DFT results

Task: estimate the PBEsol result for stannite Ag$_{2}$CdGeSe$_{4}$.
Answer: bulk modulus 56 GPa

Task: estimate the PBEsol result for Sr2SiO4 (space group I4/mmm).
Answer: calculated band-gap energy 4.2 eV

Q: What does MS1 give for B2 VRu ((110) biaxial strain, ε = +3%)?
A: The cell volume per atom is 14 Å^3/atom.
In the lab, unstrained VRu (Pm-3m) shows a volume of 13.37 Å³/atom (diffraction).

Q: What does PBEsol give for ordered Mg$_{0.5}$Zn$_{0.5}$O (space group P6$_{3}$mc) (at 9 GPa)?
A: The calculated lowest direct band-gap energy E$_{dir}$ is 1.770 eV.
When Mg0.5Zn0.5O (alloy, P63mc) is measured, the band gap is 4.5 eV (film).

Task: estimate the r2SCAN+rVV10 result for Cr$_{3}$Co$_{4}$Zn (space group R$\bar{3}$m).
Answer: electronic DOS in a window of about ±0.2 eV centered on the Fermi energy 0.762 states/eV per atom, spin polarization near E$_{F}$ 74.17 % and largest local magnetic moment (spin contribution) 1.388 Bohr magnetons

Task: estimate the r2SCAN result for SrPdZnGa (space group R3m).
Answer: resistivity–mean free path product in the basal plane 13.46 10⁻¹⁶ Ω m² and ρλ along the c-axis 52.05 10⁻¹⁶ Ω m²

Q: What does DD-RSH-CAM give for C$_{2}$H$_{3}$AgClN (space group P2$_{1}$/m)?
A: The calculated lowest direct band-gap energy E$_{dir}$ is 6.216 eV.

Task: estimate the r2SCAN+rVV10 result for SrNiLiGa (space group R3m).
Answer: cell volume per atom 21 Å^3/atom

Q: What does HSE06 give for ordered Ti$_{0.5}$Hf$_{0.5}$Zn$_{2}$ (space group F$\bar{4}$3m) (constrained to the TiNbZn$_{4}$ lattice)?
A: The electronic DOS in a window of about ±0.2 eV centered on the Fermi energy is 0.266 states/eV per atom, the spin polarization near E$_{F}$ is 0.00 % and the largest local magnetic moment (spin contribution) is 1.591 Bohr magnetons.

Task: estimate the HSE06 result for NbGa (space group P2$_{1}$/m).
Answer: electronic DOS in a window of about ±0.4 eV centered on the Fermi energy 0.220 states/eV per atom

Q: What does PBEsol+DMFT give for InGaAlVAs$_{4}$ (space group Pm)?
A: The largest long-lived d-shell local moment in the paramagnetic state is 2.213 Bohr magnetons and the largest equal-time local magnetic moment of any d shell is 2.579 Bohr magnetons.

Task: estimate the LDA (VWN) result for BaSrAg$_{2}$S$_{2}$Se (space group Cm) (remark: doubtful: it includes the strain energy of another functional's geometry).
Answer: excess enthalpy over a mechanical mixture of C2/m Ba$_{2}$Ag$_{2}$S$_{2}$Se and C2/m Sr$_{2}$Ag$_{2}$S$_{2}$Se 4.912 meV/atom

Task: estimate the HSE06 result for CoPt$_{2}$NiSi$_{2}$ (space group R3m).
Answer: calculated band-gap energy 0.0 eV

Task: estimate the BEEF-vdW result for MgAg2SnS4 (space group I-4).
Answer: cell volume per atom 25 Å^3/atom

Task: estimate the PET-MAD-S 1.6 (machine-learned potential) result for ordered Sn$_{1.25}$Si$_{0.75}$C (space group P3m1) (remark: without LO-TO splitting).
Answer: highest optical phonon frequency at Γ 863 cm^-1

Q: What does PBEsol give for Cs$_{2}$ThSnS$_{4}$ (space group P2/m) (remark: doubtful)?
A: The hole conductivity effective mass (directional harmonic mean) is 0.443 mₑ.

Task: estimate the HSE12s result for WMoSn (space group I4/mmm) ((001) biaxial strain, ε = -0.5%).
Answer: electronic DOS in a window of about ±0.2 eV centered on the Fermi energy 0.224 states/eV per atom, strain energy 1.214 meV/atom and avg. in-plane stress (+ = tension) -1.974 GPa

Task: estimate the vdW-DF3-opt2 result for AuSn (space group I4/mmm).
Answer: electronic DOS in a window of about ±0.2 eV centered on the Fermi energy 0.452 states/eV per atom

Q: What does PET-OMat-S (machine-learned potential) give for MoRhAg (space group Imm2)?
A: The minimum optical phonon frequency ω$_{min}$ at the Γ point (imaginary modes negative) is 128.3 cm^-1.

Task: estimate the r2SCAN result for hexagonal diplatinum silicide.
Answer: lattice parameter along the a axis 6.475 Å, lattice parameter c 3.611 Å, ρ 15.89 g/cc and mean nearest-neighbour (NN) spacing 2.410 Å
In the lab, it shows a = 6.54, c = 3.606 Å (β, Fe2P type) and a density of 16.271 g/cm³ (β, Fe2P type, X-ray density).

Task: estimate the HSE06 result for ordered Ta$_{0.5}$Nb$_{1.5}$BC (space group Cm).
Answer: formation energy from the elements -0.4 eV atom⁻¹

Task: estimate the WC result for Li2AgSn (space group Fm-3m).
Answer: electronic DOS in a window of about ±0.2 eV centered on the Fermi energy 0.294 states/eV per atom and ⟨v$_{F}$⟩ 10.60 10⁵ m/s

Q: What does r2SCAN give for NbPt3 (space group P4/mmm)?
A: The cell volume per atom is 16 Å^3/atom.
In experiments on NbPt3 (P21/m), the volume is 15.35 Å³/atom (diffraction).

Q: What does RPA@r2SCAN give for YIn (space group Cmcm) (remark: doubtful: it includes the strain energy of another functional's geometry)?
A: The formation energy from the elements is -0.6 eV atom⁻¹.

Task: estimate the HSE06 result for ordered Cd$_{0.25}$Zn$_{0.75}$Te (space group P$\bar{4}$m2).
Answer: calculated band-gap energy 2.0 eV

Task: estimate the SevenNet-0 (machine-learned potential) result for Ti$_{2}$Mn$_{3}$Fe (space group R$\bar{3}$m) (constrained to the Sc$_{2}$Mn$_{3}$Fe lattice) (remark: without LO-TO splitting).
Answer: highest optical phonon frequency at Γ 248 cm^-1

Task: estimate the PBEsol result for CaMgSe$_{2}$ (space group P4/mmm) ((100) biaxial strain, ε = -1%).
Answer: calculated lowest direct band-gap energy E$_{dir}$ 1.406 eV

Task: estimate the LDA result for Be$_{3}$HgS$_{3}$Se (space group R3m) (remark: doubtful: the gap is so narrow that the bands may be inverted).
Answer: hole conductivity effective mass (directional harmonic mean) 0.266 mₑ

Task: estimate the HSE06 result for MgTaPt$_{2}$ (space group Pmm2).
Answer: electronic DOS in a window of about ±0.2 eV centered on the Fermi energy 0.456 states/eV per atom and ⟨v$_{F}$⟩ 5.586 10⁵ m/s

Task: estimate the r2SCAN result for titanium cobalt antimonide (space group P4/nmm).
Answer: cell volume per atom 16 Å^3/atom

Q: What does PBEsol+DMFT give for NiCuSn4 (space group P4/mmm) (+3.6% shear strain between [110] and [001])?
A: The largest long-lived d-shell local moment in the paramagnetic state is 0.047 Bohr magnetons, the largest equal-time local magnetic moment of any d shell is 0.951 Bohr magnetons and the quasi-particle mass in units of the bare band mass is 1.074.

Q: What does PBEsol give for PtAu (space group Pmmn)?
A: The formation energy from the elements is 0.1 eV atom⁻¹.